Formula & Symmetry & Case & observed & Functional & Remark & Result \\
\hline
TiMo$_5$ & P-1 & - & - & AM05 & - & density of states within about 0.4 eV of the Fermi level 0.601 states/eV per atom \\
PdNiSn4 & P4/mmm & - & - & DFT (LDA) & - & bulk modulus 101 GPa \\
MgBeGe2Sb4 & I-4 & - & - & DFT (r2SCAN) & - & hole mass (harmonic mean over directions) 0.131 m_e \\
Ga$_3$PSb$_2$ & P3m1 & shear strain of +3% between the [0001] and [11-20] directions & - & DFT (PBEsol) & without LO-TO splitting & highest zone-center phonon 339 cm-1 \\
SrAuSn & P4/nmm & - & SrAuSn (Pnma): volume 25.91 Å³/atom (diffraction) & r2SCAN+SOC & - & volume 28.3 Å³/atom \\
YTi$_2$N$_3$ & I4/mmm & pressurized to 1.5 GPa & - & DFT (PBEsol) & - & volume 10.9 Å³/atom \\
Sr$_4$SnTe$_5$ & I4/mmm & - & - & hybrid DFT (HSE06) & - & theoretical smallest direct gap 1.240 eV; hole mass (harmonic mean over directions) 0.159 m_e \\
In$_2$GaAlSb$_4$ & P-4m2 & - & - & r2SCAN+rVV10 & - & hole mass (harmonic mean over directions) 0.073 m_e \\
In$_4$PAsSb$_2$ & I-42m & - & - & DFT (PBEsol) & - & formation energy -0.11 eV/atom \\
Ru$_2$AuAl$_3$ & Cmmm & - & - & vdW-DF-C09 & - & density of states within about 0.2 eV of the Fermi level 0.218 states/eV per atom \\
ordered LaP$_{0.5}$As$_{0.5}$ & R-3m & - & - & DFT (r2SCAN) & - & bulk modulus 73 GPa \\
Zr$_2$CN & Pmmn & - & - & DFT (r2SCAN) & - & theoretical band gap 0.00 eV \\